Simulation summary

1. trigonal La2CAt2 [P-3m1]: HSE06+D3(BJ) calculated direct gap E_g,dir 0.973 eV
2. InSb [Cmcm], +2% biaxial strain in the (100) plane, other dimensions held: DFT (LDA) N(E) within ~0.4 eV of E_F 0.408 states/eV per atom, strain energy per atom 7.931 meV atom⁻¹, avg. in-plane stress (+ = tension) 2.142 GPa
3. orthorhombic Pd4InSn2Sb [Pmm2]: DFT-PBEsol (remark: without LO-TO splitting) ω_max(Γ) 185 cm-1
4. YIr2In [P63/mmc], +4.5% uniaxial strain along [1-100]: PET-MAD-S 1.6 (machine-learned potential) strain energy per atom 12.95 meV atom⁻¹, σ (uniaxial, tension positive) 4.588 GPa
5. rhombohedral barium hexafluoroiridate(IV) [R-3m]: SevenNet-0 (machine-learned potential) volume 15.6 Å3/atom; vs observed: BaIrF6 (R-3): volume = 14.38 Å³/atom (293 K, diffraction)
6. monoclinic sodium hydroselenide [P21/m]: DFT-PBEsol effective mass of electrons 0.26 m_0
7. cubic magnesium methanide [Fm-3m]: DFT-r2SCAN Poisson's ratio ν_H in the Hill approximation 0.152, speed of sound (longitudinal, polycrystalline) 9.335 km/s, S-wave velocity of the polycrystalline material 5.977 km/s, Debye characteristic temperature from elastic data 826.6 K
8. monoclinic CH8AsN3O4 [P21/c]: HSE06+D3 lattice constant a 6.023 Å, lattice parameter b 13.47 Å, unit-cell edge length c 7.757 Å, mass per unit volume 2.122 g cm⁻³, mean nearest-neighbour (NN) spacing 1.135 Å, interaxial angle β in the conventional cell 91.74 degrees; vs observed: a = 6.157, b = 13.705, c = 7.721 Å (single crystal, 295 K, single-crystal X-ray diffraction, on the paper's own axes)
9. monoclinic Sn3Si3N8 [C2]: mBEEF (remark: doubtful) direction-averaged hole mass m_h (harmonic mean) 1.612 m_0
10. tetragonal Ir2PtNi [P4/mmm]: rVV10 N(E) within ~0.2 eV of E_F 1.359 states/eV per atom, average band velocity magnitude at E_F 3.442 10⁵ m/s
11. beta-NaC2N3: DFT-PBEsol effective mass of electrons 1.40 m_0
12. MgTiCdGa [Pmmm], on the lattice of MgTiZnGa: DFT-HSE06 calculated band gap 0.00 eV
13. delafossite YCuO2 [R-3m], -1.2% biaxial strain in the (10-10) plane: GW (G0W0@PBE) calculated band gap 3.73 eV; vs observed: unstrained YCuO2 (phase not stated): optical gap = 3.5 eV
14. In2Si [Fm-3m]: vdW-DF-cx ΔE_f 0.24 eV per atom
15. triclinic C2H18CdN2O12S2 [P-1]: DD-RSH-CAM calculated band gap 9.94 eV
16. monoclinic MgIn2Se2S2 [C2]: DFT (LDA) effective mass of electrons 0.14 m_0
17. trigonal elemental selenium, ε_[11-20] = +3%, uniaxial: r2SCAN+D3(BJ) unit-cell edge length c 5.003 Å, mass per unit volume 4.797 g cm⁻³, mean nearest-neighbour (NN) spacing 2.381 Å, shortest center-to-vertex distance in the Se coordination polyhedron 2.381 Å, distance from Se to its farthest first-shell neighbor 2.382 Å, average transverse strain -0.883 %; vs observed: unstrained Se (hexagonal A8, P3121): a = 4.366, c = 4.954 Å; unstrained Se (hexagonal-rhombohedral, gray, P3121): density = 4.8 g/cm³
18. tetragonal Hf2SiGeO8 [I-4m2]: ωB97X calculated band gap 12.22 eV
19. monoclinic TiSn2S5Se [Cm]: r2SCAN+rVV10 effective mass of electrons 1.15 m_0
20. rhombohedral TiBi2RuO6 [R3]: optPBE-vdW ΔE_f -1.75 eV per atom
21. monoclinic Ba4ZnCuF12 [C2/m]: HSE12s calculated band gap 6.17 eV
22. orthorhombic aluminium niobate [P21212], -1% (100) biaxial strain: DFT-PBEsol volume 10.0 Å3/atom
23. TlVF8 [Amm2], +2% uniaxial strain along [001]: DFT-HSE06 effective mass of electrons 0.55 m_0
24. ZrSn2PtSe8 [P2/m]: rev-vdW-DF2 volume 25.3 Å3/atom